Simulation summary

Formula & Space group & experimental value & Functional & Average volume per atom [A^3/atom] \\
\hline
Sr2PrSbO6 & P21/c & - & r²SCAN & 15.0 \\
Bi6IrO36Sc5Te6 & P321, No. 150 & - & r²SCAN & 13.4 \\
Ga5GeO14Rh3 & R3, No. 146 & - & r²SCAN & 10.8 \\
BeIn2Li2Mg3Te8 & P-4, No. 81 & - & r2SCAN+rVV10 & 31.4 \\
MgInO(PO4) & Pnma & - & r2SCAN+rVV10 & 12.0 \\
Hf2GeSi3 & Amm2 & - & r²SCAN & 16.6 \\
La6Be3Sc4Si3O24 & I-43d & - & HSE & 12.2 \\
Na2Ba4C12H7 & P-6m2, No. 187 & - & r2SCAN+rVV10 & 13.8 \\
Ca7Co4N12Na5 & Pm, No. 6 & - & r²SCAN & 15.6 \\
MgZn4Zr & F-43m, No. 216 & - & r²SCAN & 16.3 \\
Nd2O6W & I41/acd, No. 142 & Nd2O6W (C2/c): volume 13.86 Å³/atom (diffraction) & r²SCAN & 14.3 \\
F3H2NZn2 & Cmcm, No. 63 & - & HSE & 13.3 \\
AuHf2O24Ti9 & P2, No. 3 & - & HSE & 10.6 \\
HfP4Si2 & R3m, No. 160 & - & r²SCAN & 21.0 \\
Be8InMg7S16 & P2, No. 3 & - & r2SCANh & 18.4 \\
Bi2F15Sb2 & P1, No. 1 & - & HSE & 17.5 \\
scheelite-type BaMoO4 & I41/a & volume 16.67 Å³/atom (298 K, diffraction) & r2SCANh & 16.7 \\
KN12W7 & P-31m, No. 162 & - & BEEF-vdW & 13.4 \\
H2O3Si2 & C2, No. 5 & H2O3Si2 (R-3): volume 13.20 Å³/atom (diffraction) & r2SCAN+D4 & 12.2 \\
Ca2O8Zr3 & R-3m, No. 166 & - & r²SCAN & 14.4 \\
Ge2N4Sc3 & P-3m1, No. 164 & - & r²SCAN & 13.2 \\
TiW7 & P4/mmm, No. 123 & - & r²SCAN & 15.8 \\
MnNb3O6 & P6322, No. 182 & MnNb3O6 (Immm): volume 11.77 Å³/atom (298 K, diffraction) & r²SCAN & 12.2 \\
Tl2Si2O5 & Fm-3m & - & HSE & 21.3 \\
Ir9O & Cmcm, No. 63 & - & r²SCAN & 14.2 \\
AlTi2Se4 & C2/m & - & r2SCAN+rVV10 & 19.5 \\
Al6ScZr7 & P-6m2, No. 187 & - & r²SCAN & 19.8 \\
ordered Ba0.75Sr0.25O2 & Cmmm, No. 65 & - & r2SCAN+rVV10 & 15.7 \\
Al4Sb2SeTe2 & Cm, No. 8 & - & r2SCAN+rVV10 & 29.9 \\
Ge6Ir7Zn4 & Im-3m, No. 229 & - & r²SCAN & 15.2 \\
NNiTh2 & Cmcm, No. 63 & - & DFT-LDA & 18.5 \\
AsGaO3 & P6322, No. 182 & - & r2SCAN+rVV10 & 13.1 \\